formula, space group, system, method, remark, result, experimental value
cadmium sulphate (CdSO4), #63, -, DFT-PBE, -, a-axis lattice constant 5.394 Å; lattice constant b 8.432 Å; unit-cell edge length c 7.314 Å; density ρ 4.163 g cm⁻³; mean nearest-neighbour distance 1.620 Å; mean S–neighbor distance (4 nearest neighbors) 1.494 Å, "CdSO4 (rhombic, Pmn21): density 4.69 g/cm³"
ordered Mg0.5Cd0.5Se, #122, -, DFT-PBEsol, -, a-axis lattice constant 6.001 Å; unit-cell edge length c 12.06 Å; density ρ 4.507 g cm⁻³; mean nearest-neighbour distance 2.585 Å; mean Se–neighbor distance (4 nearest neighbors) 2.603 Å, -
MoTe2, -, sheet, PBE+D3(BJ), -, a-axis lattice constant 3.502 Å; mean nearest-neighbour distance 2.719 Å; distance between the outermost atomic planes 3.637 Å, -
ZrAsBr, -, "2D sheet, 2L, θ = 180°, As atop Br", PBE+D3(BJ), -, a-axis lattice constant 3.778 Å; mean nearest-neighbour distance 2.690 Å; distance between the outermost atomic planes 10.01 Å; spacing d between monolayer centers in the bilayer 6.721 Å, -
NiFeMn, #107, -, DFT-PBE, not the ground state, a-axis lattice constant 2.444 Å; unit-cell edge length c 11.15 Å; density ρ 8.451 g cm⁻³; mean nearest-neighbour distance 2.444 Å; mean Ni–neighbor distance (12 nearest neighbors) 2.490 Å, -
Ru2GeSi, P21, -, DFT-PBE, -, a-axis lattice constant 4.807 Å; lattice constant b 4.817 Å; unit-cell edge length c 4.827 Å; density ρ 9.002 g cm⁻³; mean nearest-neighbour distance 2.428 Å; angle between the a and c axes of the conventional cell 91.06 °, -
Sb2Se2Te, -, 2D sheet, PBE+D3(BJ), -, a-axis lattice constant 4.082 Å; mean nearest-neighbour distance 2.904 Å; distance between the outermost atomic planes 6.984 Å, -
GaS, -, "sheet, two layers, turned 180°, S over a hollow", PBE+D3(BJ), -, a-axis lattice constant 3.606 Å; mean nearest-neighbour distance 2.356 Å; distance between the outermost atomic planes 12.38 Å; spacing d between monolayer centers in the bilayer 7.708 Å, -
PbSrPI, -, "2D sheet, bilayer, parallel stacking, Pb over Sr", rev-vdW-DF2, -, a-axis lattice constant 4.293 Å; mean nearest-neighbour distance 2.997 Å; distance between the outermost atomic planes 13.80 Å; spacing d between monolayer centers in the bilayer 8.527 Å, -
rock-salt HfN, Fm-3m, -, DFT-PBE, -, a-axis lattice constant 4.534 Å; density ρ 13.71 g cm⁻³; mean nearest-neighbour distance 2.267 Å; mean N–neighbor distance (6 nearest neighbors) 2.267 Å, "a = 4.525 Å, density 13.8 g/cm³ (cubic, 298 K)"
SnSTe, -, 2D sheet, r2SCAN+D3(BJ), -, a-axis lattice constant 3.876 Å; mean nearest-neighbour distance 2.726 Å; distance between the outermost atomic planes 3.238 Å, -
BiSnSbTe4, -, "2D sheet, bilayer, parallel stacking, Te over Bi", rev-vdW-DF2, -, a-axis lattice constant 4.376 Å; mean nearest-neighbour distance 3.093 Å; distance between the outermost atomic planes 25.55 Å; spacing d between monolayer centers in the bilayer 14.32 Å, -
ordered In0.5Ga0.5S, -, "2D sheet, 2L, θ = 180°, S atop In", PBE+D3(BJ), -, a-axis lattice constant 3.726 Å; mean nearest-neighbour distance 2.446 Å; distance between the outermost atomic planes 12.90 Å; spacing d between monolayer centers in the bilayer 7.952 Å, -
ordered GaTe0.5Se0.5, -, "2D sheet, bilayer, one layer rotated by 180°, Se at the hollow site", PBE+D3(BJ), -, a-axis lattice constant 3.938 Å; mean nearest-neighbour distance 2.519 Å; distance between the outermost atomic planes 12.95 Å; spacing d between monolayer centers in the bilayer 8.042 Å, -
ordered PtS0.5Te0.5, -, "2D sheet, 2L, θ = 180°, S atop Pt", PBE+D3(BJ), -, a-axis lattice constant 3.748 Å; mean nearest-neighbour distance 2.465 Å; distance between the outermost atomic planes 10.53 Å; spacing d between monolayer centers in the bilayer 6.594 Å, -
GeSSe, -, "sheet, two layers, turned 180°, S over S", PBE+D3(BJ), -, a-axis lattice constant 3.500 Å; mean nearest-neighbour distance 2.480 Å; distance between the outermost atomic planes 8.822 Å; spacing d between monolayer centers in the bilayer 5.897 Å, -
GeBi2SeTe3, -, "2D sheet, bilayer, parallel stacking, Te over Se", rev-vdW-DF2, -, a-axis lattice constant 4.269 Å; mean nearest-neighbour distance 3.000 Å; distance between the outermost atomic planes 24.85 Å; spacing d between monolayer centers in the bilayer 13.86 Å, -
PtSeTe, #156, -, PBE+D3(BJ), -, a-axis lattice constant 3.923 Å; unit-cell edge length c 4.900 Å; density ρ 10.21 g cm⁻³; mean nearest-neighbour distance 2.610 Å; mean Se–neighbor distance (3 nearest neighbors) 2.587 Å, -
GeSb2S4, -, "2D sheet, 2L, θ = 180°, S aligned over a deeper S atom", rev-vdW-DF2, -, a-axis lattice constant 3.848 Å; mean nearest-neighbour distance 2.657 Å; distance between the outermost atomic planes 22.85 Å; spacing d between monolayer centers in the bilayer 12.82 Å, -